Crystal; Space group; System; Theory; Remark; Result; lab value
Cu5Sn3; No. 187; -; DFT-PBE; -; density of states N(E) averaged over approximately EF ± 0.2 eV 0.302 states/eV per atom; -
MnVC2; Amm2; -; PET-OMat-S (machine-learned potential); -; mean atomic volume 8 Å³ per atom; -
MgZn5O6; No. 156; +2% (0001) biaxial strain; CHGNet 0.3.0+D3(BJ) (machine-learned potential); -; "E_strained − E_unstrained 4.961 meV atom⁻¹; average in-plane stress (tensile positive) 3.132 GPa"; -
Cd2SeSO8; No. 38; -1.6% (001) biaxial strain; PBE+D3(BJ); -; effective mass of electrons 0.41 m_e; -
MnFeNi6; No. 65; +1.5% (001) biaxial strain; DFT-PBEsol; -; "cell parameter a 7.104 Å; unit-cell edge length b 14.21 Å; cell parameter along the c axis 3.442 Å; density ρ 8.849 g/cm^3; ⟨dNN⟩ 2.459 Å; shortest bond length from Mn to its first coordination sphere 2.469 Å"; -
Cd5ZnS6; No. 156; +0.5% (0001) biaxial strain; DFT-PBEsol; -; mean atomic volume 24 Å³ per atom; -
Mg3NiSi2O8; No. 26; -; SevenNet-l3i5 (machine-learned potential); -; mean atomic volume 11 Å³ per atom; -
FePtNi2; F-43m; -; EAM (force field); -; mean atomic volume 12 Å³ per atom; -
WMo2Al; No. 40; -; DFT-r2SCAN; -; longest center-to-vertex distance in the Al coordination polyhedron 2.781 Å; -
NiCuIn; No. 194; -; PET-OMat-S (machine-learned potential); -; mean atomic volume 15 Å³ per atom; -
InAlO3; No. 194; P = 3 GPa; PET-OMAD-S+D3(BJ) (machine-learned potential); without LO-TO splitting; highest Γ-point phonon frequency 784 cm⁻¹; -
SnSi7; No. 25; P = 2 GPa; DFT-HSE06; doubtful: the step to a band edge, which was taken from another method's bands, may not hold here; calculated bandgap energy 0.8 eV; -
InAuCu; Imma; -; DFT-PBEsol; doubtful: it includes the strain energy of another functional's geometry; E_f 0.0 eV per atom; -
SrPbBiTaO6; No. 38; ordered, space group Amm2, 0% unlike pairs; DFT-PBEsol; -; calculated bandgap energy 0.5 eV; -
PbMgSSe; No. 156; P = 2 GPa; DFT-PBE; -; mean atomic volume 30 Å³ per atom; -
In2GeHfO7; Cm; -1.5% biaxial strain in the (001) plane; HSE06@PBE; -; calculated minimum direct band gap 4.208 eV; -
TcO3; No. 221; -; DFT-r2SCAN; doubtful; density of states N(E) averaged over approximately EF ± 0.2 eV 0.244 states/eV per atom; -
CdZn3O4; Cm; +2% uniaxial strain along [100]; PBE+D3(BJ); -; mean atomic volume 13 Å³ per atom; -
Cu2CoSnSe4; No. 42; -; DFT-PBEsol; -; "cell parameter a 7.915 Å; unit-cell edge length b 7.973 Å; cell parameter along the c axis 11.06 Å; density ρ 5.907 g/cm^3; ⟨dNN⟩ 2.370 Å; shortest bond length from Sn to its first coordination sphere 2.634 Å"; Cu2CoSnSe4 (tetragonal, I-42m): density 5.66 g/cm³ (X-ray density)
PbMnCl6; No. 51; -; rVV10; -; largest local magnetic moment (spin contribution) 3.590 μ_B; -
Hg2TeS; No. 69; P = 4 GPa; DFT-PBEsol; -; "cell parameter a 7.244 Å; unit-cell edge length b 8.822 Å; cell parameter along the c axis 11.49 Å; density ρ 10.14 g/cm^3; ⟨dNN⟩ 2.714 Å; mean distance between the Hg site and its first-shell neighbors 3.141 Å"; -
Nb6AlSb; No. 200; -; DFT-PBE; -; calculated bandgap energy 0.0 eV; -
MgZnZr4O10; No. 38; -; DFT (LDA); -; mean atomic volume 13 Å³ per atom; -
Hf4Ta3; No. 44; -; PET-OMat-S (machine-learned potential); without LO-TO splitting; highest Γ-point phonon frequency 138 cm⁻¹; -
Pt3SeS5; -; two-dimensional crystal, under an in-plane biaxial strain of +0.75%; HSE06@PBE; doubtful; conduction band minimum below the vacuum level 4.5 eV; -
Fe2Co; R32; -2.25% biaxial strain in the (0001) plane; PET-MAD-S 1.6 (machine-learned potential); -; mean atomic volume 10 Å³ per atom; -
Ni3Ge3Si4; No. 229; -; DFT-PBE; -; E_f -0.1 eV per atom; -
Sn4S7Se; No. 160; ε_[1-100] = +1.5%, uniaxial; DFT-PBE; -; "cell parameter a 7.610 Å; cell parameter along the c axis 18.18 Å; density ρ 4.292 g/cm^3; ⟨dNN⟩ 2.611 Å; shortest bond length from Sn to its first coordination sphere 2.595 Å; longest center-to-vertex distance in the Sn coordination polyhedron 2.739 Å"; -
CsNaCrF6; Imma; -; PBE+U; -; E_f -2.9 eV per atom; -
ilmenite-type MgSiO3; -; +2% [0001] uniaxial strain, lateral dimensions fixed; rigid-ion Morse (force field); -; "E_strained − E_unstrained 3.954 meV atom⁻¹; longitudinal stress in uniaxial tension (+) or compression (−) 6.718 GPa"; -
MnB2; No. 191; -; BLYP; not the ground state; mean atomic volume 8 Å³ per atom; volume 7.93 Å³/atom (diffraction)
CoPtCu2; No. 65; -; MACE-MPA-0 (machine-learned potential); -; mean atomic volume 13 Å³ per atom; -